When β-MoO3 (space group P21/c) is calculated with DFT-HSE06, the theoretical Eg (direct) is 3.05 eV and the bandgap calculated with spin–orbit coupling (SOC) is 3.03 eV. Measurements on MoO3 (Pnma) find a band gap of 2.9 eV (crystalline). Measurements on MoO3 (orthorhombic alpha-MoO3, Pnma) find a smallest direct gap of 3.2 eV (nanostructure, diffuse reflectance spectroscopy).

We ran r²SCAN+U on SrNp2F11 (space group Ibam) and found that its number of 6d electrons per neptunium atom in filled states is 1.2, its centre of gravity of the occupied Np 6d states with respect to the Fermi energy is -4.98 eV, its number of 5f electrons per neptunium atom in filled states is 3.4, its centre of gravity of the occupied Np 5f states with respect to the Fermi energy is -2.08 eV, its number of 2p electrons per fluorine atom in filled states is 5.5 and its centre of gravity of the occupied F 2p states with respect to the Fermi energy is -4.01 eV.

We ran DFT-r2SCAN on Ti8Sb (space group I4/mmm) and found that its intensity reflection coefficient at 450 nm is 51 %, its intensity reflection coefficient at 550 nm is 49 %, its intensity reflection coefficient at 633 nm is 56 % and its intensity reflection coefficient at 650 nm is 57 %.

When TlYFeCl6 (space group C2) is calculated with DFT-HSE06, the theoretical Eg (direct) is 3.81 eV and the bandgap calculated with spin–orbit coupling (SOC) is 3.72 eV.